{"formula": "NaOH", "sg": "#11", "xc": "PBE+D3(BJ)", "volume [Å³/atom]": 9.9, "experimental value": "volume 10.98 Å³/atom (diffraction)"}
{"formula": "TbIrSi2", "sg": "#71", "xc": "PBE", "volume [Å³/atom]": 17.9}
{"formula": "α′-NaV2O5", "case": "at a pressure of 6 GPa", "xc": "PBEsol", "volume [Å³/atom]": 10.4, "experimental value": "NaV2O5 (Pmmn) at ambient pressure: volume 12.25 Å³/atom (295 K, diffraction)"}
{"formula": "TaBiV2O10", "sg": "Pm", "case": "at 6 GPa", "xc": "PBE", "volume [Å³/atom]": 13.4}
{"formula": "NaLiTa2O4", "sg": "P-3m1", "xc": "PET-MAD-S 1.6 (machine-learned potential)", "volume [Å³/atom]": 10.2}
{"formula": "ilmenite-type ZnTiO3", "xc": "PBEsol", "volume [Å³/atom]": 10.3}
{"formula": "ordered Ti0.5Zr0.5O2", "sg": "#166", "case": "at a pressure of 5 GPa", "xc": "rigid-ion Morse (force field)", "volume [Å³/atom]": 10.3}
{"formula": "CuPdNiGa", "sg": "F-43m", "case": "at 2.5 GPa", "xc": "CHGNet 0.3.0 (machine-learned potential)", "volume [Å³/atom]": 12.8}
{"formula": "B2NP", "sg": "#160", "case": "+1.5% equibiaxial strain in (0001)", "xc": "optB88-vdW", "volume [Å³/atom]": 9.1}
{"formula": "InGaAsBi", "sg": "#25", "xc": "WC", "volume [Å³/atom]": 30.5}
{"formula": "Sn4C3Ge", "sg": "P-43m", "xc": "LDA", "volume [Å³/atom]": 17.8}
{"formula": "Au", "xc": "PBE", "volume [Å³/atom]": 18.2, "experimental value": "volume 16.96 Å³/atom (diffraction)"}
{"formula": "GaAl3As3Sb", "sg": "#160", "xc": "GFN1-xTB (tight binding)", "volume [Å³/atom]": 23.2}
{"formula": "RuPd2NiSi4", "sg": "#6", "case": "+1.2% uniaxial strain parallel to [100]", "xc": "PBEsol", "volume [Å³/atom]": 13.5}
{"formula": "beta-Ge3N4", "sg": "P63/m", "case": "started as P63", "xc": "PBE+D3(BJ)", "volume [Å³/atom]": 12.6}
{"formula": "stannite-type Cu2CdSnSe4", "case": "+2% uniaxial strain parallel to [110]", "xc": "r2SCAN", "volume [Å³/atom]": 24.7, "experimental value": "unstrained Cu2CdSnSe4 (I-42m): volume 24.26 Å³/atom (diffraction)"}
{"formula": "IrSn2", "sg": "Fm-3m", "case": "at 4 GPa", "xc": "SCAN", "volume [Å³/atom]": 20.3, "experimental value": "IrSn2 (Fm-3m) at ambient pressure: volume 21.22 Å³/atom (diffraction)"}
{"formula": "Co3NiSi4", "sg": "#146", "xc": "GFN1-xTB (tight binding)", "volume [Å³/atom]": 11.7}
{"formula": "SiC", "sg": "#187", "xc": "rVV10", "volume [Å³/atom]": 17.4, "experimental value": "SiC (R3m): volume 10.33 Å³/atom (diffraction)"}
{"formula": "ordered Nb0.5Ta0.5Al5", "sg": "#148", "xc": "PET-OMAD-S (machine-learned potential)", "volume [Å³/atom]": 15.9}
{"formula": "B1 InN", "xc": "r2SCAN", "volume [Å³/atom]": 12.6, "experimental value": "InN (P63mc): volume 15.39 Å³/atom (diffraction)"}
{"formula": "L12 Ni3Fe", "xc": "r2SCAN", "volume [Å³/atom]": 10.9, "experimental value": "volume 11.14 Å³/atom (diffraction)"}
{"formula": "CdZnTe2", "sg": "P3m1", "xc": "r2SCAN", "volume [Å³/atom]": 31.9}
{"formula": "Hf4CN2", "sg": "#119", "case": "-1.5% uniaxial strain parallel to [110]", "xc": "PET-OMat-S (machine-learned potential)", "volume [Å³/atom]": 13.5}